Computed values

## Ga7P3Sb4 (space group Cm), B substituting for Ga (site 1 of 7), 1 in 21
r2SCAN meta-GGA results
substitution energy E_sub: 1.19 eV

## ordered CdS0.6Te0.4 (space group Imm2), (100) slab, slab thickness = 6.5 Å
PET-OMat-S (machine-learned potential) results
surface energy: 0.27 J/m2

## NbSiC2 (space group Pmn21), (100) slab, slab thickness = 4.8 Å
HSE06 hybrid DFT results
calculated E_gap: 0.00 eV

## ilmenite-type calcium tin oxide, (10-11) slab, slab thickness = 4.5 Å
HSE06 hybrid DFT results
CBM depth below vacuum: 1.63 eV

## Sn5Mo (space group I4/mcm)
r2SCAN meta-GGA results
V/N: 23.7 Å³/atom

## Al6C3N2 (space group R-3m), As substitutional on Al (next to 3 C), substitution level 1/18
DFT (PBEsol) results
remark: doubtful: the moment doesn't fit the electron count, so bands are partly filled on this k-mesh
net spin magnetic moment per cell: 0.688 μ_B
maximum local spin moment: 0.019 μ_B

## Fe2CaSi2 (space group I4/mmm), (101) slab, slab thickness = 7.2 Å
DFT-LDA results
remark: doubtful: it includes the strain energy of another functional's geometry
surface energy: 1.97 J/m2

## Au4MgBa2Si3 (space group P-4m2), Al substitutional on Si (4-fold site), substitution level 1/12
r2SCAN meta-GGA results
unit-cell parameter a: 4.572 Å
unit cell dimension c: 10.54 Å
average distance from the dopant site to its 4 nearest neighbors: 2.711 Å
relative change in volume per atom: 0.543 %

## SnSrRb2Te4 (space group I-42m)
DFT (PBEsol) results
K_0: 16 GPa

## CdI2-type silicon disulfide (space group P-3m1)
DFT-LDA results
V/N: 17.2 Å³/atom
experiment: SiS2 (I-42d): volume = 21.34 Å³/atom (diffraction)

## Sn4MnTe5 (space group I4), neutral interstitial Cu atom, 30-atom host supercell
TM results
remark: not the ground state; doubtful: the moment doesn't fit the electron count, so bands are partly filled on this k-mesh
net spin magnetic moment per cell: 14.88 μ_B
maximum local spin moment: 4.223 μ_B

## potassium chromium disulfide (space group R3m), Mg substitutional on Cr, substitution level 1/7
r2SCAN meta-GGA results
net spin magnetic moment per cell: 17 μ_B
maximum local spin moment: 2.920 μ_B

## AlIr2Ta2Sb (space group Fdd2), neutral Al vacancy, 24-atom host supercell
r2SCAN meta-GGA results
mean radial displacement of the defect's first coordination shell (positive outward): 0.046 Å
largest displacement of a host atom: 0.052 Å

## Ca4Sr2Ba (space group P3m1), (11-20) slab, slab thickness = 4.0 Å
AM05 results
remark: doubtful
density of states within about 0.2 eV of the Fermi energy: 0.682 states/eV per atom

## IrCuK2H6 (space group P-3m1), neutral Cu vacancy, 60-atom host supercell
DD-PBE0 results
calculated widest DOS gap near the Fermi level E_F: 2.618 eV
net spin magnetic moment per cell: 1 μ_B
maximum local spin moment: 0.604 μ_B

## Fe2Nb (space group Fd-3m), Zn substitutional on Fe, substitution level 1/16
HSEsol results
density of states within about 0.4 eV of the Fermi energy: 0.674 states/eV per atom
spin polarization near the Fermi level: 34.66 %
maximum local spin moment: 2.789 μ_B

## gold
r2SCAN meta-GGA results
unit-cell parameter a: 4.128 Å
ρ: 18.59 g/cm3
average nearest-neighbor distance: 2.919 Å
average bond length from Au to its 12 closest atoms: 2.919 Å
experiment: a = 4.079 Å (fcc, 298 K, X-ray diffraction), density = 19.3 g/cm³ (pure)

## barium gallate (space group P6322)
SevenNet-0+D3(BJ) (machine-learned potential) results
V/N: 16.2 Å³/atom

## BaNiF4 (space group Cmc21), (010) surface, 14.4 Å film
DFT (PBEsol) results
valence band maximum below the vacuum level: 5.58 eV

## Zn2CdTe3 (space group Cmc21), (100) slab, slab thickness = 13.1 Å
DFT (PBEsol) results
CBM depth below vacuum: 3.63 eV

## Ba2CdAsBi (space group Cmc21)
DFT (PBEsol) results
K_0: 35 GPa

## L12 NbRu3 (space group Pm-3m), Cd substituting for Ru, 1 in 24
DFT (PBEsol) results
density of states within about 0.4 eV of the Fermi energy: 1.027 states/eV per atom

## Pt4S2Se3Te3 (space group Cm), sheet, 1 layer
HISS results
calculated E_gap: 0.78 eV

## barium diselenite (space group C2/c), neutral O vacancy (site 3 of 3), 32-atom host supercell
HSE06+D3(BJ) results
calculated widest DOS gap near the Fermi level E_F: 3.254 eV
calculated electronic gap between occupied and empty levels: 3.254 eV